Calculated properties

Task: estimate the HSE06 result for a substitutional Ti atom in silicon (space group Ia-3) (site fraction 1/64) (remark: doubtful: the k-mesh, or the interpolation on it, may be too coarse).
Answer: calculated widest gap near the Fermi level 0.354 eV and calculated gap between filled and empty levels 0.354 eV
Experimentally, undoped Si (Ia-3) has a band gap of 0.03 eV (far-infrared transmission).

Task: estimate the BEEF-vdW result for the (110) surface plane of Pt3Zn2 (space group P4/mmm) (4.0-Å-thick slab).
Answer: density of states within about 0.2 eV of the Fermi level 0.580 states/eV per atom

Q: What does MVS give for the (110) surface plane of Al2NiRu2 (space group I4mm) (8.3-Å-thick slab)?
A: The calculated band gap is 0.00 eV.

Q: What does r2SCAN give for Hf9TiIn2 (space group P4/mmm)?
A: The lattice constant a is 4.411 Å and the lattice constant c is 13.23 Å.